Compound	Symmetry	System	Theory	Remark	Result	measured
MgAg2Cu	I4/mmm	-	hybrid DFT (HSE06)	-	volume 16.4 Å³/atom	-
VCuAg2Te4	P-42m	-	OFR2	doubtful	mean electron effective mass 2.00 m_e	-
Zn4Au	I4/mmm	-	r2SCAN+SOC	-	density of states within about 0.2 eV of the Fermi level 0.232 states/eV per atom	-
BaCa2Te3	P-3m1	-	DFT-PBEsol	-	lowest optical phonon at the zone centre (negative if imaginary) 62.78 cm⁻¹; mean lattice thermal conductivity at 300 K 3.685 W/(m K); lattice thermal conductivity across the c axis at 300 K 3.595 W/(m K); lattice thermal conductivity along the c axis at 300 K 3.865 W/(m K); mean lattice thermal conductivity at 300 K with a single isotope of each element 3.773 W/(m K); mean electronic relative permittivity 6.799	-
Sn2Zn2Sb3P	C2	-	hybrid DFT (HSE06)	-	formation energy -0.14 eV/atom	-
Al3InNSb3	R3m	-	SevenNet-0 (machine-learned potential)	-	formation energy -0.06 eV/atom	-
HfGeO4	I41/a	+1.2% uniaxial strain along [100]	PET-OMat-S (machine-learned potential)	-	volume 10.6 Å³/atom	unstrained HfGeO4 (I41/a): volume 10.34 Å³/atom (diffraction)
C11b AlCr2	-	uniaxial [100] strain of +2%	hybrid DFT (HSE06)	-	volume 12.3 Å³/atom	-